Computed values

Calculations on Bi2Al4O9 (Pbam) with r2SCAN meta-GGA yield a cell volume per atom of 11.9 Å³ per atom. As measured, Bi2Al4O9 (Pbam) has a volume of 11.90 Å³/atom (diffraction).
With r2SCAN meta-GGA, we obtain for DyCuO2(10-10) surface (No. 194) (remark: 4f levels left out) an ionization potential (IP) of 4.88 eV.
Calculations on NaSrRu3As3 (P4/nmm) with r2SCAN+rVV10 yield an average surface energy of the equilibrium crystal shape of 0.82 J/m2, a Wulff area fraction of the main facet family of 62 %, a flatness of the crystal's equilibrium form of 3.52, an elongation of the Wulff shape of 1, a Wadell sphericity of the Wulff polyhedron of 0.72 and a nanoparticle formation energy (size 5 nm) of -0.486 eV/atom.
With r2SCAN meta-GGA, we obtain for KTi6C4O4 (P21/m) a density of 4.04 g/cm3, an E_hull (compound itself excluded from the hull) of 16 meV atom⁻¹ and a density of states at the Fermi level of 0.13 per eV per atom.
Calculations on HoY3Ti4O14 (No. 15) with r2SCAN meta-GGA yield a bulk modulus B of 203 GPa.
With r2SCAN meta-GGA, we obtain for BaLa2Cu2N3 (No. 139) a shear modulus of 47 GPa and a Young's modulus of 120 GPa.
Calculations on Si24O47 (No. 3) with HSE06 hybrid DFT yield a computed minimum direct band gap of 6.55 eV.
Calculations on CuGaTeSe (Cc) with r2SCAN+rVV10 yield a computed electronic band gap of 0.64 eV. Experiment gives CuGaTeSe (I-42d) a band gap of 1.4 eV (film, optical transmittance and reflectance).
Calculations on Be4SeS3 (No. 31) with HSE06 hybrid DFT yield a computed minimum direct band gap of 4.70 eV.
Calculations on Zr9Ga2C6 (No. 12) with r2SCAN meta-GGA yield a density of 6.27 g/cm3, an E_hull (compound itself excluded from the hull) of 77 meV atom⁻¹, an E_coh of 6.88 eV/atom and a density of states at the Fermi level of 0.31 per eV per atom.
Calculations on Y3IrO6(0001) surface (No. 148) with r2SCAN+rVV10 (remark: may be polar) yield a surface energy γ of 1.52 J/m2.
Calculations on zirconium(IV) nitride(21-30) surface (No. 176) with r2SCAN meta-GGA yield a surface energy γ of 1.17 J/m2.